Simulation summary

When a sheet of MoS2 (isotropic in-plane strain of +4.5%) is calculated with LDA, the electron affinity (EA) is 5.0 eV. When wurtzite BAs is calculated with r2SCAN (remark: without LO-TO splitting), the highest optical phonon frequency at Γ is 710 cm-1. Experiment gives BAs (zinc blende, F-43m) a highest zone-centre phonon of 698 cm⁻¹ (single crystal, 294 K, Raman spectroscopy). When ordered AlSb0.75P0.25 (space group P-43m, cubic) ((001) plane strained biaxially by -2%) is calculated with PET-OMat-S+D3(BJ) (machine-learned potential), the lowest ω_opt(Γ) (< 0 if imaginary) is 56.93 cm-1. We ran MACE-MPA-0 (machine-learned potential) on NbTiBa2O6 (space group P4/mmm, tetragonal) and found that its heat of formation is -3.1 eV/atom. We ran LDA on Co3RuSi4 (space group R3, rhombohedral) ((0001) plane strained biaxially by +1%) and found that its net magnetic moment μ is 0.0 μB per atom. When omega-phase Ti is calculated with PET-OMat-S (machine-learned potential), the lowest ω_opt(Γ) (< 0 if imaginary) is 97.99 cm-1. When GaSr6N5 (space group P63/mcm, hexagonal) ((0001) plane strained biaxially by +2%) is calculated with PBEsol, the out-of-plane strain normal to (0001) is -0.829 %. We ran Vashishta (force field) on beta-quartz SiO2 and found that its volume is 13 A^3/atom. Experimentally, it has a volume of 13.23 Å³/atom (diffraction). We ran PBEsol on a sheet of ordered In0.5Ga0.5Se (isotropic in-plane strain of +1.2%) and found that its average distance from each atom to its closest neighbor is 2.564 angstrom, its geometric thickness (center to center of the outermost atoms) is 5.050 angstrom, its minimum distance from Ga to its nearest neighbors is 2.514 angstrom and its maximum distance from Ga to its first-shell neighbors is 2.608 angstrom. We ran PET-MAD-S 1.6 (machine-learned potential) on ordered Hf0.25Zr0.75O2 (space group Amm2, orthorhombic) (P = 5 GPa) and found that its volume is 11 A^3/atom. We ran PBEsol on SnO2 (space group P42/nmc) and found that its unit-cell parameter a is 3.559 angstrom, its cell parameter along the c axis is 5.403 angstrom, its theoretical density is 7.314 g/cc and its average distance from each atom to its closest neighbor is 2.034 angstrom. Measurements on SnO2 (tetragonal, hexagonal or orthorhombic) find a density of 6.95 g/cm³. We ran PBE on SnGeSi2O8 (space group Pm, monoclinic) ((010) plane strained biaxially by -2%) and found that its volume is 9 A^3/atom.